* Na2PdH4 [P4/mmm]: r2SCANh calculated min. direct gap 1.84 eV, volumetric mass density 2.90 g/cm^3, energy above the lowest-energy combination of other phases -33 meV/atom
* LiMnSi2O6 [C2/c]: r2SCAN+U+rVV10 calculated min. direct gap 1.54 eV
* LiLaOS [P4/nmm]: r2SCANh calculated min. direct gap 4.28 eV, volumetric mass density 4.58 g/cm^3, energy above the lowest-energy combination of other phases -1 meV/atom
* Ag2LuBiS4 [R-3m]: HSE calculated min. direct gap 2.12 eV
* KPbPS4 [Pnma]: HSE calculated min. direct gap 3.28 eV
* Li3GaP2 [Cmce]: r2SCANh calculated min. direct gap 2.09 eV, volumetric mass density 2.58 g/cm^3, energy above the lowest-energy combination of other phases -39 meV/atom [experiment: band gap 2.18 eV (powder, UV-Vis reflectance); Li3GaP2 (fluorite type): density 2.48 g/cm³]
* rubidium aluminate (RbAlO2) [Fd-3m]: HSE calculated min. direct gap 5.07 eV, volumetric mass density 3.70 g/cm^3, energy above the lowest-energy combination of other phases 19 meV/atom
* Ra3Ho4O9 [R32]: HSE (remark: 4f levels left out) calculated min. direct gap 4.41 eV
* NaLiEr2Te4 [R-3m]: HSE (remark: 4f levels left out) calculated min. direct gap 2.72 eV
* CuNbBr6 [P1]: HSE calculated min. direct gap 2.14 eV
* CdNi3O4 [Pm-3n]: HSE calculated min. direct gap 1.79 eV
* potassium hydride (KH) [Fm-3m]: r²SCAN calculated min. direct gap 3.88 eV
* KTaSe3 [Pna21]: HSE calculated min. direct gap 0.20 eV
* RbAg3Te2 [C2/m]: HSE calculated min. direct gap 1.01 eV
* SrCuCrF7 [C2/c]: HSE calculated min. direct gap 4.27 eV, volumetric mass density 3.90 g/cm^3
* Cu3Nb2O8 [P-1]: r²SCAN calculated min. direct gap 1.14 eV [experiment: Cu3Nb2O8 (P-1): band gap 2.5 eV (film, 145 nm, 295 K, UV-vis absorption edge)]
* AcMg3N3 [P63/mmc]: HSE calculated min. direct gap 2.31 eV
* La3SbTe3 [R3c]: HSE calculated min. direct gap 1.00 eV
* NaAcTc2O6 [Pmma]: r2SCAN+rVV10 calculated min. direct gap 1.47 eV
* Ca2CrO4 [Pnma]: r2SCAN+U calculated min. direct gap 2.05 eV
* K2ZnSiO4 [Pc]: HSE calculated min. direct gap 5.47 eV
* CaAu2(CN)4 [P2/m]: r²SCAN calculated min. direct gap 2.14 eV
* Sr2Ga2B2O5(BO3)2 [P-1]: HSE calculated min. direct gap 6.28 eV
* CoMnS2 [R3m]: r2SCAN+rVV10 calculated min. direct gap 1.19 eV